First-principles data

crystal	symmetry	case	observed	theory	remark	result
BaBe₂ZnB₂O₆F₂	P-3	at a pressure of 2 GPa	-	GGA-PBEsol	-	m<sub>e</sub>* 0.61 m_e
Ag<sub>2</sub>Cu<sub>3</sub>CoSn<sub>2</sub>	Pm	under 8 GPa pressure	-	GGA-PBEsol	-	density of states within about 0.2 eV of the Fermi energy 0.482 states/eV per atom
In<sub>3</sub>Ga<sub>2</sub>Sb<sub>5</sub>	I-4m2	under +3% shear between [110] and [001]	-	HSE06	-	computed energy band gap 0.21 eV
Ti<sub>2</sub>TaMoNi<sub>2</sub>	P4mm	-	-	HSE06	without LO-TO splitting	top zone-centre optical mode 265 cm⁻¹
Pb<sub>3</sub>Zn<sub>4</sub>S<sub>5</sub>Se<sub>2</sub>	R3m	-	-	r²SCAN	-	cell volume per atom 25.8 Å^3/atom
AlPb<sub>2</sub>NbO<sub>6</sub>	Amm2	-	-	HSE06	-	computed energy band gap 2.50 eV
Rh<sub>4</sub>CuAl<sub>5</sub>	P4/mmm	(001) in-plane biaxial strain of +2.4%, no out-of-plane cell relaxation	-	r²SCAN	-	nearest-neighbor distance averaged over all atoms 2.615 Å; minimum first-shell distance around Rh 2.611 Å; largest Rh–ligand distance in the first coordination shell 2.624 Å
ZrNiSn	Cmcm	-	ZrNiSn (F-43m): volume = 19.04 Å³/atom (diffraction)	r2SCAN+D3(BJ)	-	cell volume per atom 18.5 Å^3/atom